Computed values

L12 Cu3Au [Pm-3m], neutral Au vacancy, 32-atom cell, Cu-rich by r²SCAN → E_form 1.46 eV
BiGa [P4/nmm], (001) surface, 18.8 Å thin film by LDA (remark: doubtful) → density of states within about 0.2 eV of the Fermi energy 0.308 states/eV per atom
HfSiC2 [P3m1], (11-20) surface, 6.6 Å film by PBEsol → surface energy γ 1.71 J/m^2
SnGeSi4 [Imm2], (010) surface, H-passivated thin film, t = 8.0 Å by PBEsol → electron affinity 3.67 eV
Al4Ba [I4/mmm], silicon substitutional on aluminum (SiAl) (5-fold site), sublattice concentration 1/20 by PET-MAD-S 1.6 (machine-learned potential) → ΔE_sub -0.11 eV
Mo2SSe2Te [P3m1], neutral tellurium-on-selenium antisite (TeSe) (site 1 of 2), 24-site supercell by r²SCAN → calculated widest band gap in the vicinity of the Fermi level 0.490 eV, calculated E_LUMO − E_HOMO 0.490 eV
Nb2AsP [Imm2], (010) surface, 15.3 Å film by r²SCAN+D3(BJ)-ATM → WF 4.61 eV
SnP2O6 [R3], silicon substitutional on phosphorus (SiP) (site 1 of 2), 12.5% Si substitution by PBE+D3(BJ) → lattice constant a 5.133 Å, c-axis length 16.56 Å, average bond length at the dopant site (3 nearest neighbors) 1.610 Å, ΔV_atom/V_atom -0.627 %
WTiC2 [R-3m], (10-10) surface, 4.4 Å film by PBEsol → density of states within about 0.2 eV of the Fermi energy 0.435 states/eV per atom
vacancy-ordered double perovskite PtRb2Cl6 [Fm-3m] by r²SCAN+SOC → cell volume per atom 27.7 A^3/atom; vs experiment: volume = 26.82 Å³/atom (diffraction)
GeSiO4 [Cmmm], (100) surface, 12.3 Å film by PBEsol+D3(BJ) → electron affinity 5.64 eV
PtS2 [P-3m1], isolated sheet, 1L nanosheet by PET-OMat-S+D3(BJ) (machine-learned potential) → cleavage energy 0.60 J/m^2
PtSn3S7Se [R3m], neutral sulfur vacancy (VS) (site 3 of 3), relative to the pure elements, supercell of 24 atoms by PBE (remark: doubtful: it includes the strain energy of another functional's geometry) → E_form 2.05 eV
Fe5Mn [P-3m1] by PET-OMat-S (machine-learned potential) → elastic stiffness c44 73.05 GPa, Poisson's ratio ν_H in the Hill approximation 0.262
B2 RuAl [Pm-3m] by PBE+SOC → density of states within about 0.4 eV of the Fermi energy 0.732 states/eV per atom
rutile-type ZrO2 [P42/mnm], (001) surface, 6.5 Å film by r²SCAN → ionisation energy 6.76 eV
SnTiO4 [Cmmm], (010) surface, 13.3 Å thin film by LDA → electron affinity 5.78 eV
ZrHfN2 [P-6m2], (11-20) surface, 7.9 Å thin film by vdW-DF-C09 → density of states within about 0.2 eV of the Fermi energy 0.526 states/eV per atom
CuBr2 [C2/m], isolated sheet, 4-layer stack by PBE+D3(BJ) → cleavage energy 0.31 J/m^2
Sn3Mn6MgGe3 [P-6m2] by LDA (remark: doubtful: it includes the strain energy of another functional's geometry) → formation energy from the elements 0.08 eV per atom
SrBa [Pm-3m] by PBE → density of states within about 0.4 eV of the Fermi energy 1.515 states/eV per atom, G_H 5.42 GPa, Young's modulus (Voigt–Reuss–Hill average) 13.80 GPa, mixing energy relative to Ba and Sr in the Im-3m structure 1.705 meV/atom, Poisson's ratio ν_H in the Hill approximation 0.273
TiHfN2 [P4/mmm], tungsten substitutional on titanium (WTi), sublattice concentration 1/8 by MACE-MPA-0 (machine-learned potential) → ΔE_sub 3.31 eV
MgSn5O6 [Pmm2] by MACE-MPA-0+D3(BJ) (machine-learned potential) → formation energy from the elements -1.64 eV per atom
SrPd2Ge2 [I4/mmm], As substituting for Ge, 25% As by optB88-vdW → density of states within about 0.4 eV of the Fermi energy 0.533 states/eV per atom